Computed values

In experiments on Rh3Hf (Pm-3m) at ambient pressure, the volume is 14.96 Å³/atom (diffraction). PBEsol gives Cu3Au-type Rh3Hf (under 20 GPa) a mean atomic volume of 13.7 Å³ per atom.

PET-OMat-S (machine-learned potential) predicts that RuMo2N3 (P-6m2, No. 187) has a heat of formation of -0.06 eV atom⁻¹.

PBE gives MoTiN2 (P-6m2, No. 187) (uniaxial strain ∥ [1-100]: -1.2%) a mean atomic volume of 9.8 Å³ per atom.

PET-MAD-S 1.6 (machine-learned potential) predicts that HfTa2Nb3C6 (Cm) (-3% biaxial strain in the (100) plane) has a mean atomic volume of 11.0 Å³ per atom.

r2SCAN gives NbZrN2 (P4/mmm, No. 123) (-3% [110] uniaxial strain, lateral dimensions fixed) a density of states within about 0.2 eV of the Fermi energy of 0.414 states/eV per atom, an E_strain of 22.19 meV per atom and an axial stress under uniaxial loading (tensile positive) of -22.07 GPa.

LDA predicts that AgZr2 (I4/mmm) has a density of states within about 0.2 eV of the Fermi energy of 0.660 states/eV per atom and a Fermi-surface average of v_F of 4.139 10⁵ m/s.

r2SCAN gives ZrSn3S8 (R-3m) a m_h* (harmonic average over directions) of 0.914 mₑ, an isotropic shear modulus μ (Hill approximation) of 27.11 GPa, an aggregate Young's modulus Y (VRH) of 67.21 GPa, a second-order elastic constant C11 of 86.43 GPa and a second-order elastic constant C12 of 25.27 GPa.

In experiments on Co (Fm-3m), the Young's modulus is 199.7 GPa (β (fcc), 298 K) and the C11 is 225 GPa (298 K). In experiments on Co (P63/mmc), the shear modulus is 78 GPa. PBE+rVV10L gives fcc Co a density of states within about 0.2 eV of the Fermi energy of 1.173 states/eV per atom, a Fermi-surface average of v_F of 3.730 10⁵ m/s, a spin polarization near E_F of -74.24 %, an isotropic shear modulus μ (Hill approximation) of 106.7 GPa, an aggregate Young's modulus Y (VRH) of 275.6 GPa and a second-order elastic constant C11 of 306.0 GPa.

PBE gives Cs2HF (R-3m, No. 166) (uniaxial strain ∥ [0001]: +2.4%) an E_strain of 0.903 meV per atom and an axial stress under uniaxial loading (tensile positive) of 0.448 GPa.

r2SCAN gives tetragonal GeS2 (I-42d, No. 122) ((110) plane strained biaxially by -1.5%) a calculated minimum direct energy gap of 3.137 eV.

PBEsol predicts that Zn8TiZr3 (R3m, No. 160) (+2.25% [0001] uniaxial strain, lateral dimensions fixed) has a density of states within about 0.4 eV of the Fermi energy of 1.003 states/eV per atom, an E_strain of 3.567 meV per atom and an axial stress under uniaxial loading (tensile positive) of 4.178 GPa.

When unstrained SiC (3C, F-43m) is measured, the smallest direct gap is 5.8 eV (X5v-X1c critical point transition, assigned with band calculation, reflectivity). PBEsol gives 24R-SiC ((0001) plane strained biaxially by +0.75%) a calculated minimum direct energy gap of 2.707 eV.

HSE06 predicts that a sheet of InSe has an E_vac − E_CBM of 3.37 eV.

PBEsol gives Sn2SeTe (C2/m, No. 12) a ρ of 6.443 g/cm³, an average distance from each atom to its closest neighbor of 3.019 Å, an a-axis lattice constant of 14.42 Å, a b of 4.329 Å, a c of 7.436 Å and a cell angle beta (conventional cell) of 99.53 degrees.

PET-OMat-S (machine-learned potential) gives SnV2GeH2 (Pmm2, No. 25) an isotropic shear modulus μ (Hill approximation) of 72.91 GPa, an aggregate Young's modulus Y (VRH) of 183.1 GPa, a Poisson's ratio ν_H in the Hill approximation of 0.255, a polycrystalline longitudinal sound velocity of 5.636 km s⁻¹, a speed of sound (shear waves, polycrystal) of 3.231 km s⁻¹ and an elastic Debye temperature θ_D of 470.7 K.

PBE gives Pb2CGe (P3m1) a ρ of 8.059 g/cm³, an average distance from each atom to its closest neighbor of 2.447 Å, an a-axis lattice constant of 4.104 Å, a c of 7.052 Å and an average distance from the Pb site to its first coordination shell of 2.421 Å.

PBEsol gives HfMoWTiO8 (Pm) a net magnetic moment μ of 0.14 Bohr magnetons per atom.

TPSS predicts that tetragonal MoB ((001) plane strained biaxially by -2.4%) (remark: doubtful: the average over energy may be far from the value at the Fermi level itself, and can even change the other way) has a density of states within about 0.2 eV of the Fermi energy of 0.317 states/eV per atom.

HSE06@PBE predicts that C7Si (P3m1, No. 156) has a calculated energy gap of 1.95 eV.

RPBE gives SnSi2CGe2 (P3m1) (remark: doubtful: it includes the strain energy of another functional's geometry) a heat of formation of 0.34 eV atom⁻¹.

PBE predicts that GaInZn4O7 (P6_3/mmc, No. 194) has a mean atomic volume of 12.3 Å³ per atom.

PBEsol gives MgSiTa2O8 (P2, No. 3) an average electron effective mass of 1.65 mₑ.

As measured, CrAgS2 (R3m) has an ordered moment of 2.66 μB (for Cr, at 1.5 K, by neutron diffraction, on a powder). PBE predicts that CrAgS2 (R3m, No. 160) ((0001) plane strained biaxially by +2%) has a highest spin magnetic moment among all atomic sites of 3.258 μB, an E_strain of 5.328 meV per atom and an avg. in-plane stress (+ = tension) of 2.256 GPa.

r2SCAN+D3(BJ)-ATM predicts that Ba4KP3O (I4/mcm, No. 140) has a mean atomic volume of 29.1 Å³ per atom.